First-principles data

When MgTi3Mo2Cu2 (space group P4/mmm) is calculated with r2SCAN, the volume is 15 Å³/atom.
When ThP$_{2}$(102) (space group Pnma) is calculated with r2SCAN+rVV10, the surface energy is 1.0 J/m2.
When SiO2: α-quartz with 1 B added, and 1 O and 1 Si removed, in charge state −1, structure 33d2df is calculated with r2SCAN, the energy from the start is -0.91 eV.
We ran r2SCAN+rVV10 on the (110) surface of ZnTe (space group F-43m) and found that its ionisation energy by the slab's functional is 5.36 eV and its electron affinity by the slab's functional is 3.53 eV. In the lab, it shows an ionisation energy of 5.76 eV ((110) face). In the lab, ZnTe (zincblende, F-43m) shows an electron affinity of 3.53 eV.
We ran r2SCAN+rVV10 on Ra2PdAg (space group Fm-3m) and found that its density is 8.46 g/cm³, its energy above competing phases is 75 meV/atom, its cohesive energy is 2.99 eV/atom and its states at Fermi level is 0.48 per eV per atom.
We ran r2SCAN+rVV10 on PtTeSe (space group C2/m) and found that its formation energy is -0.4 eV/atom.
When NiAs-type PtBi (space group P6$_{3}$/mmc) is calculated with r2SCAN+rVV10, the formation energy is -0.3 eV/atom.
We ran r2SCAN on Ca$_{2}$PbF$_{8}$ (space group C2/m) and found that its net magnetic moment is 0.0 μB/atom.
We ran r2SCAN on the neutral O vacancy (V$_{\mathrm{O}}$) in TaO(AsO$_{4}$) (space group Pca2$_{1}$) and found that its change of the net moment by a vacancy is 0.00 μB.
We ran HSE06 on α-AlH$_{3}$ and found that its computed least direct gap is 3.64 eV. Experiment gives AlH3 (R-3c) an optical gap of 3.72 eV (powder, UV-vis diffuse reflectance absorption edge).
We ran r2SCAN+rVV10 on tetragonal SrTiO$_{3}$ and found that its hole self-trapping energy is 0.17 eV and its depth of the self-trapped hole's level is 0.93 eV.
We ran r2SCAN on double perovskite Cs$_{2}$AgInF$_{6}$ and found that its density is 5.39 g/cm³, its energy above competing phases is -24 meV/atom and its cohesive energy is 3.83 eV/atom.